Calculated properties

r2SCAN+SOC run on Ta₂Nb₂CN₃ (P3m1, No. 156) finished: density of states within about 0.2 eV of the Fermi level = 0.490 states/eV per atom
r2SCANh run on chalcopyrite Ga₀.₅Al₀.₅As finished: computed smallest direct gap = 2.232 eV
MGGAC run on GaLaF₆ (R3̄, No. 148), fixed LaRhF₆ cell finished: computed smallest direct gap = 8.013 eV
r2SCAN run on ordered GeSe₀.₂₅Te₀.₇₅ (P4/mmm, No. 123) (remark: doubtful: the gap is so narrow that the bands may be crossed or inverted) finished: computed band gap = 0.1 eV
PBEsol run on Hf₄CN₃ (Cmmm, No. 65) finished: electron-phonon coupling constant λ = 0.523, electrons' mean free path at 300 K = 7.907 nm
HSE06 run on Zn₂SnMgO₄ (Pmm2, No. 25) finished: computed band gap = 2.1 eV
optB88-vdW run on InSb₃STeSe₄ (Cm, No. 8) finished: computed band gap = 0.4 eV
B1WC run on Pb3HgS2Te2 (P3m1) finished: computed band gap = 0.7 eV
r2SCAN run on cristobalite-type AlPO4 (I-4), -3% biaxial strain in the (001) plane finished: volume = 15 Å³/atom; vs measured: unstrained AlPO4 (P3121): volume 12.89 Å³/atom (diffraction)
r2SCAN+rVV10 run on Bi₄SnS₇ (P3̄m1, No. 164), ε_[112̄0] = -1.2%, uniaxial finished: volume = 26 Å³/atom
LDA run on Ti₆Zr₂HfCN₂ (Cm, No. 8) finished: energy of formation = -1.0 eV/atom
PBEsol run on InTlThF₆ (P6̄, No. 174), under biaxial strain of +1.5% in the (0001) plane finished: volume = 17 Å³/atom